Computed values

- Cu1 Ga1 Ni1 Ti1 (F-43m): PBEsol cell volume per atom 12.6 Å³/atom
- Bi1 Pd6 Zr1 (P4/mmm): r2SCAN cell volume per atom 16.6 Å³/atom
- Ag1 Co6 Rh3 Ru4 (Pm): SevenNet-l3i5 (machine-learned potential) cell volume per atom 13.3 Å³/atom
- ordered La2Ni3AuSi0.5Ge3.5 (I-42m), +1% biaxial strain in the (001) plane: r2SCAN cell volume per atom 18.0 Å³/atom
- Cu1 Hg1 Sc1 Te3 (Cm): MACE-MPA-0 (machine-learned potential) cell volume per atom 33.1 Å³/atom
- C40 TiSi2 (P6222): WC cell volume per atom 14.0 Å³/atom; vs experiment: TiSi2 (Fddd): volume = 14.14 Å³/atom (diffraction)
- B4 Bi1 P3 (I-42m): PET-OMAD-S (machine-learned potential) cell volume per atom 13.2 Å³/atom
- Ta2O5 (C2/m), at 12 GPa: PET-OMAD-S (machine-learned potential) cell volume per atom 12.7 Å³/atom; vs experiment: Ta2O5 (Pmmm) at ambient pressure: volume = 12.73 Å³/atom (diffraction)
- CuPt-ordered GaP0.5As0.5 (R3m), at 1 GPa: GFN1-xTB (tight binding) cell volume per atom 22.8 Å³/atom
- ordered Na2CuP0.5Sb0.5 (Amm2): r2SCAN cell volume per atom 21.9 Å³/atom
- C1 S2 (P42/mnm), at 0.5 GPa: r2SCAN+D3(BJ) cell volume per atom 25.0 Å³/atom
- Al1 As1 S2 (P2/c): PBEsol cell volume per atom 19.1 Å³/atom
- CsOsBr6 (R-3m): HSE06 cell volume per atom 39.2 Å³/atom
- C2 Cl4 N3 P1 (Cmcm), at 1 GPa: r2SCAN+D3(BJ) cell volume per atom 18.1 Å³/atom
- HfTiRuNi (P4mm): PBEsol cell volume per atom 14.8 Å³/atom
- MnCN2 (P63/mmc): rMS-RPBEl (remark: not the ground state) cell volume per atom 12.0 Å³/atom